## TaP (P6_3/mmc)
a learned potential, harmonic, on a structure that the potential relaxed and DFT didn't results
wavenumber of the lowest-lying q = 0 optical phonon computed with an ML potential (negative for an unstable mode): 121 1/cm
maximum phonon frequency at Γ from a machine-learned interatomic potential (no NAC): 399 1/cm
lowest cell-doubling zone-boundary phonon frequency (MLIP, imaginary modes shown as negative): -51 1/cm
frequency of the most unstable phonon mode with a machine-learned interatomic potential (negative, or 0 if all modes are stable): -51 1/cm
maximum phonon frequency (machine-learning potential): 399 1/cm
measured: TaP (I41md): highest zone-centre phonon = 411 cm⁻¹ (single crystal, Raman at room temperature)

## Ca6Se3F8 (Pmm2)
a learned potential, harmonic, on a structure that the potential relaxed and DFT didn't results
wavenumber of the lowest-lying q = 0 optical phonon computed with an ML potential (negative for an unstable mode): 49 1/cm
maximum phonon frequency at Γ from a machine-learned interatomic potential (no NAC): 428 1/cm
lowest cell-doubling zone-boundary phonon frequency (MLIP, imaginary modes shown as negative): 23 1/cm
frequency of the most unstable phonon mode with a machine-learned interatomic potential (negative, or 0 if all modes are stable): 0 1/cm
maximum phonon frequency (machine-learning potential): 444 1/cm
average vibrational frequency calculated with a machine-learned force field: 221 1/cm

## La4Zr3GeO14 (R-3m)
a learned potential, harmonic, on a structure that the potential relaxed and DFT didn't results
wavenumber of the lowest-lying q = 0 optical phonon computed with an ML potential (negative for an unstable mode): -30 1/cm
maximum phonon frequency at Γ from a machine-learned interatomic potential (no NAC): 745 1/cm
lowest cell-doubling zone-boundary phonon frequency (MLIP, imaginary modes shown as negative): -26 1/cm
frequency of the most unstable phonon mode with a machine-learned interatomic potential (negative, or 0 if all modes are stable): -30 1/cm
maximum phonon frequency (machine-learning potential): 758 1/cm

## FeGaF5 (C2/m)
a learned potential, harmonic, on a structure that the potential relaxed and DFT didn't results
wavenumber of the lowest-lying q = 0 optical phonon computed with an ML potential (negative for an unstable mode): 63 1/cm
maximum phonon frequency at Γ from a machine-learned interatomic potential (no NAC): 679 1/cm
lowest cell-doubling zone-boundary phonon frequency (MLIP, imaginary modes shown as negative): -55 1/cm
frequency of the most unstable phonon mode with a machine-learned interatomic potential (negative, or 0 if all modes are stable): -55 1/cm
maximum phonon frequency (machine-learning potential): 728 1/cm

## YRu2SiC (Cmcm)
a learned potential, harmonic, on a structure that the potential relaxed and DFT didn't results
wavenumber of the lowest-lying q = 0 optical phonon computed with an ML potential (negative for an unstable mode): 118 1/cm
maximum phonon frequency at Γ from a machine-learned interatomic potential (no NAC): 887 1/cm
lowest cell-doubling zone-boundary phonon frequency (MLIP, imaginary modes shown as negative): 69 1/cm
frequency of the most unstable phonon mode with a machine-learned interatomic potential (negative, or 0 if all modes are stable): 0 1/cm
maximum phonon frequency (machine-learning potential): 897 1/cm
average vibrational frequency calculated with a machine-learned force field: 286 1/cm

## BaLa2N6 (I4/mmm)
a learned potential, harmonic, on a structure that the potential relaxed and DFT didn't results
wavenumber of the lowest-lying q = 0 optical phonon computed with an ML potential (negative for an unstable mode): 65 1/cm
maximum phonon frequency at Γ from a machine-learned interatomic potential (no NAC): 1390 1/cm
lowest cell-doubling zone-boundary phonon frequency (MLIP, imaginary modes shown as negative): -21 1/cm
frequency of the most unstable phonon mode with a machine-learned interatomic potential (negative, or 0 if all modes are stable): -21 1/cm
maximum phonon frequency (machine-learning potential): 1390 1/cm

## Be3In2Te4 (P-4m2)
a learned potential, harmonic, on a structure that the potential relaxed and DFT didn't results
wavenumber of the lowest-lying q = 0 optical phonon computed with an ML potential (negative for an unstable mode): -16 1/cm
maximum phonon frequency at Γ from a machine-learned interatomic potential (no NAC): 542 1/cm
lowest cell-doubling zone-boundary phonon frequency (MLIP, imaginary modes shown as negative): -17 1/cm
frequency of the most unstable phonon mode with a machine-learned interatomic potential (negative, or 0 if all modes are stable): -18 1/cm
maximum phonon frequency (machine-learning potential): 542 1/cm

## Pt12Si5B (P-62m), element: B
a learned potential, harmonic, on a structure that the potential relaxed and DFT didn't results
wavenumber of the lowest-lying q = 0 optical phonon computed with an ML potential (negative for an unstable mode): 12 1/cm
maximum phonon frequency at Γ from a machine-learned interatomic potential (no NAC): 400 1/cm
lowest cell-doubling zone-boundary phonon frequency (MLIP, imaginary modes shown as negative): -14 1/cm
frequency of the most unstable phonon mode with a machine-learned interatomic potential (negative, or 0 if all modes are stable): -29 1/cm
maximum phonon frequency (machine-learning potential): 417 1/cm